With SCAN+rVV10, we obtain for HfTiO [P3m1, trigonal] a volume of 13.5 A^3/atom. With r²SCAN, we obtain for Ti4IrRh [P4/mmm, tetragonal] a cell length a of 3.055 angstrom, a cell parameter along the c axis of 9.788 angstrom, a theoretical density of 8.846 g/cm^3 and a mean nearest-neighbour distance of 2.679 angstrom. Calculations on SrCaPt3Zn [R3m] with AM05 yield a DOS near E_F (about ±0.4 eV) of 0.353 states/eV per atom and a ΔE_mix vs. R-3m Ca2Pt3Zn and R-3m Sr2Pt3Zn of 7.626 meV atom⁻¹. With rSCAN, we obtain for Al3As2Sb [I-4m2, tetragonal] (remark: doubtful: it includes the strain energy of another functional's geometry) an E_form of -0.50 eV/atom. With r²SCAN, we obtain for Ti2AlC [R-3m, rhombohedral] a basal-plane ρλ of 13.07 10⁻¹⁶ Ω m², a ρ_0λ along c of 70.39 10⁻¹⁶ Ω m² and a total energy with respect to the P63/mmc structure of 45.42 meV atom⁻¹. With MACE-MPA-0+D3(BJ) (machine-learned potential), we obtain for Sr2LaNbO6 [R-3, rhombohedral] a G_Hill of 46.71 GPa, a polycrystalline Young's modulus (Hill) of 124.1 GPa, an elastic stiffness coefficient c11 of 220.0 GPa, an elastic stiffness coefficient c12 of 107.7 GPa, an elastic stiffness coefficient c13 of 68.11 GPa and an elastic stiffness coefficient c33 of 174.8 GPa. Calculations on LaLu3N2Se2F2 [Cm, monoclinic] (+0.5% biaxial strain in the (010) plane) with r²SCAN yield a volume of 19.0 A^3/atom. With HSE06, we obtain for LaAuIn2Si [Imm2, orthorhombic] (remark: without LO-TO splitting) a highest Γ-point phonon frequency of 330 cm⁻¹. Calculations on Sr4Te3 [R-3m] (at 1.5 GPa) with PBEsol yield a volume of 37.6 A^3/atom. With LMBJ, we obtain for HfSi2GeO8 [Cmm2, orthorhombic] a theoretical smallest valence-to-conduction band gap at the same k-point of 4.715 eV. With WC, we obtain for Mn2CoSn [F-43m, cubic] (+1.2% uniaxial strain along [111]) a net magnetic moment μ of 1.92 μB/atom. In experiments on unstrained Mn2CoSn (F-43m), the saturation moment per atom is 0.745 μB (polycrystal, 5 K, SQUID). Calculations on LaIrH6 [R-3m, rhombohedral] (+1.2% biaxial strain in the (11-20) plane) with PBEsol yield an energy difference ΔE with respect to the unstrained lattice of 1.238 meV atom⁻¹ and an avg. in-plane stress (+ = tension) of 1.814 GPa.